Q: What does DFT-HSE06 give for ZrCo5 (space group P6/mmm, no. 191) (remark: doubtful)?
A: The formation energy per atom is -0.14 eV atom⁻¹.

Task: estimate the optPBE-vdW result for ZrTa5Si4 (space group P4/m, no. 83).
Answer: DOS near E_F (about ±0.2 eV) 0.526 states/eV per atom

Task: estimate the DFT-r2SCAN result for Mn3Cu (space group Pmmn, no. 59) (-1.5% uniaxial strain along [001]) (remark: doubtful).
Answer: magnetic moment per atom 0.76 μB/atom

Q: What does DFT-PBEsol give for ordered Ba0.5Sr0.25Ca0.25Se0.75S0.25 (space group P1, no. 1)?
A: The conduction-band effective mass is 0.39 m₀.

Task: estimate the SOGGA result for Nb4Au3 (space group P6/mmm, no. 191).
Answer: DOS near E_F (about ±0.2 eV) 0.921 states/eV per atom

Task: estimate the r2SCANh result for KNbO3 (space group P4mm).
Answer: calculated minimum vertical band gap 3.741 eV

Q: What does r2SCAN+rVV10 give for Ti2Cr2C3N (space group R-3m)?
A: The cell volume per atom is 9.0 Å³/atom.

Task: estimate the PBE0@PBE result for ordered MoSe0.25Te1.75 (space group P3m1, no. 156) (-2.4% biaxial strain in the (0001) plane).
Answer: calculated minimum vertical band gap 1.850 eV

Task: estimate the vdW-DF-cx result for Ir8Ge (space group I4/mmm, no. 139).
Answer: DOS near E_F (about ±0.2 eV) 1.194 states/eV per atom

Experimentally, N2 (Pa-3) has an optical gap of 8.5 eV (film, 6 K, VUV absorption).
Q: What does TASK give for N (nitrogen) (space group Immm, no. 71)?
A: The calculated minimum vertical band gap is 8.789 eV.

Task: estimate the DFT-r2SCAN result for Ge5Si4C (space group Imm2, no. 44) (-1.5% biaxial strain in the (001) plane).
Answer: DOS near E_F (about ±0.2 eV) 0.042 states/eV per atom, E(ε) − E(0) 5.194 meV atom⁻¹ and average of the two in-plane principal stresses (tension taken as positive) -2.865 GPa

Task: estimate the DFT-PBEsol result for LiVPtCd (space group F-43m, no. 216).
Answer: bulk modulus B 143 GPa

Task: estimate the DFT (LDA) result for La4MgIn3 (space group R-3m, no. 166).
Answer: DOS near E_F (about ±0.2 eV) 0.890 states/eV per atom

Q: What does DFT-HSE06 give for SrS3 (strontium trisulfide) (space group Aea2, no. 41) (+2.4% biaxial strain in the (001) plane)?
A: The calculated minimum vertical band gap is 2.196 eV, the harmonic mean of the directional hole effective masses is 0.747 m₀, the E(ε) − E(0) is 4.349 meV atom⁻¹ and the average of the two in-plane principal stresses (tension taken as positive) is 1.232 GPa.

Q: What does BEEF-vdW give for Ni3Co4Ga (space group P4/mmm, no. 123)?
A: The DOS near E_F (about ±0.2 eV) is 1.186 states/eV per atom, the spin polarization near E_F is -66.67 %, the highest spin moment of any atom is 1.559 μB, the MAE per atom (> 0 for easy axis) is 0.128 meV atom⁻¹, the volumetric magnetocrystalline anisotropy K_mc (positive for easy axis, negative for easy plane) is 1.917 MJ/m³ and the local orbital moment on the most magnetic species is 0.086 μB.

Task: estimate the DFT-PBEsol result for ordered InP0.25As0.25Sb0.5 (space group Aem2, no. 39).
Answer: cell volume per atom 30.5 Å³/atom

Q: What does DFT-HSE06 give for Li2LuMnSe4 (space group P2/m, no. 10)?
A: The magnetic moment per atom is 0.50 μB/atom.

Q: What does PET-OMat-S (machine-learned potential) give for SbAl2B2As5 (space group R3m)?
A: The C11 is 100.4 GPa, the C12 is 37.08 GPa, the C13 is 33.86 GPa, the C33 is 141.0 GPa and the C44 is -105.0 GPa.

Q: What does HISS give for LaPtNi3Pd (space group Imma)?
A: The calculated band gap is 0.00 eV.

Task: estimate the PET-MAD-S 1.6+D3(BJ) (machine-learned potential) result for C48H20Cl4 (space group P-1, no. 2) (at 2 GPa).
Answer: lowest ω_opt(Γ) (< 0 if imaginary) 49.22 cm^-1

Task: estimate the DFT-PBEsol result for W2CoNiSi2 (space group R-3m, no. 166).
Answer: DOS near E_F (about ±0.2 eV) 0.744 states/eV per atom, VRH shear modulus G 67.14 GPa, polycrystalline Young's modulus (Hill) 182.2 GPa, C11 287.9 GPa, C12 178.7 GPa and C13 171.1 GPa

Q: What does DD-RSH-CAM give for NaLaAg2Cl6 (space group R3, no. 146) (at 6 GPa)?
A: The calculated minimum vertical band gap is 5.740 eV.

In experiments on Kr (solid, Fm-3m), the band gap is 11.6 eV (single crystal).
Q: What does DFT (LDA) give for Kr (krypton) (space group Fm-3m, no. 225)?
A: The calculated band gap is 6.85 eV.

Q: What does DFT (LDA) give for Mg2PbGeO4 (space group Cm, no. 8)?
A: The conduction-band effective mass is 1.44 m₀.

Task: estimate the r2SCAN+D3(BJ) result for Zr3NbSe8 (space group P-6m2).
Answer: theoretical density 5.692 g cm⁻³, mean nearest-neighbour distance 2.679 Å, lattice constant a 3.634 Å, c-axis length 25.47 Å and average of the 6 shortest interatomic distances from the Zr site 2.693 Å

Task: estimate the EAM (force field) result for Ag4Au5Cu (space group P2/m).
Answer: VRH shear modulus G 35.39 GPa, polycrystalline Young's modulus (Hill) 98.02 GPa, Poisson's ratio (Voigt–Reuss–Hill average) 0.385, aggregate compressional wave velocity V_P 3.543 km s⁻¹, isotropic aggregate V_S 1.534 km s⁻¹ and Θ_D (elastic) 203.3 K

Q: What does DFT-r2SCAN give for Fe2NiSi (space group P4/mmm, no. 123)?
A: The cell volume per atom is 11.2 Å³/atom.

Q: What does DFT-r2SCAN give for KLi2LaI6 (space group R3, no. 146) (remark: doubtful)?
A: The harmonic mean of the directional hole effective masses is 1.585 m₀.

Q: What does r2SCAN+D3(BJ) give for PdGeSe4 (space group P2/m, no. 10) (+3% biaxial strain in the (100) plane)?
A: The DOS near E_F (about ±0.2 eV) is 0.198 states/eV per atom, the E(ε) − E(0) is 18.04 meV atom⁻¹ and the average of the two in-plane principal stresses (tension taken as positive) is 4.187 GPa.

Q: What does DFT-r2SCAN give for YBiO2Se (space group Cmcm, no. 63) (+1.2% biaxial strain in the (100) plane)?
A: The cell volume per atom is 18.3 Å³/atom.

Task: estimate the optPBE-vdW result for MgNi2O3 (space group C2/m, no. 12) (remark: doubtful).
Answer: magnetic moment per atom 0.33 μB/atom

Task: estimate the PET-OMat-S (machine-learned potential) result for TaMoRu3Co3 (space group P-4m2, no. 115) (+1.5% shear strain between [100] and [001]).
Answer: E(ε) − E(0) 1.533 meV atom⁻¹ and shearing stress 2.453 GPa